DFT results

K3O8RbSc36Zr16 in P-6m2, No. 187 / r²SCAN / compression modulus 72 GPa
Ca2Ir2Al in C2/c / r²SCAN / compression modulus 93 GPa
Zr2In2Si3Te in Cmcm / r²SCAN+rVV10 / compression modulus 74 GPa
NaCaHO in P21/m / r²SCAN+rVV10 / compression modulus 56 GPa
titanium niobium gallium germanide (Ti3NbGaGe7) in C2, No. 5 / r²SCAN / compression modulus 129 GPa
calcium osmium oxide (Ca2OsO6) in P42/mnm, No. 136 / r²SCAN / compression modulus 106 GPa
Lu2MgNiO6 in P21/c / r²SCAN+U / compression modulus 190 GPa
AsBeGa2SbTe in P3m1, No. 156 / r²SCAN+rVV10 / compression modulus 62 GPa
intermetallic La3RuPt2In3 in Pnma, No. 62 / r²SCAN / compression modulus 92 GPa
C2F5N2Sb in Cmcm, No. 63 / r²SCAN+rVV10 / compression modulus 13 GPa
bismuth niobate in C2/c, No. 15 / r²SCAN / compression modulus 138 GPa
S5Se3Sn4 in R3m, No. 160 / r²SCAN+rVV10 / compression modulus 45 GPa
nickel vanadium molybdenum oxide (NiV2MoO9) in C2/m, No. 12 / r²SCAN+U+rVV10 / compression modulus 71 GPa
lanthanum zirconium nitride (LaZrN2) in R-3m, No. 166 / r²SCAN / compression modulus 189 GPa
CdCu2S4Si in P21/m, No. 11 / r²SCAN+rVV10 / compression modulus 48 GPa
Cu3O4 in C2/m / r²SCAN+U+rVV10 / compression modulus 137 GPa
NSb2Zr2 in P-3m1, No. 164 / r²SCAN / compression modulus 44 GPa
barium tungsten oxide (Ba13W10O39) in R-3m, No. 166 / r²SCAN / compression modulus 131 GPa
Hf2InNS2 in R-3m, No. 166 / r²SCAN / compression modulus 72 GPa
intermetallic Ru5Al6 in Immm, No. 71 / r²SCAN / compression modulus 183 GPa
Ba2NNb2O5 in Cmcm, No. 63 / r²SCAN / compression modulus 140 GPa
trinickel silicide in P63/mmc, No. 194 / r²SCAN / compression modulus 240 GPa
monoclinic HfO2 in P21/c / r²SCAN+rVV10 / compression modulus 193 GPa; vs measured: bulk modulus 195 GPa (X-ray diffraction under pressure)
platinum tin silicide (Pt2SnSi) in P21/m, No. 11 / GGA-PBEsol / compression modulus 138 GPa
Sn(PO4)(OH)·H2O in P-1, No. 2 / r²SCAN / compression modulus 54 GPa
intermetallic Ni2PdPt6 in P-31m, No. 162 / r²SCAN / compression modulus 238 GPa
sodium lanthanum selenide (NaLaSe2) in C2/m, No. 12 / r²SCAN / compression modulus 39 GPa
intermetallic Y3Th2Sn3 in P63/mcm, No. 193 / r²SCAN / compression modulus 69 GPa
FePt2 in I4/mmm / r²SCAN / compression modulus 234 GPa
magnesium niobium oxide (MgNbO3) in R3c, No. 161 / r²SCAN / compression modulus 185 GPa
triclinic CuWO4 in P-1 / r²SCAN+U / compression modulus 119 GPa; vs measured: bulk modulus 139 GPa (triclinic cuproscheelite, high-pressure powder x-ray diffraction)
Gd4NiHf2O12 in P-1 / r²SCAN / compression modulus 176 GPa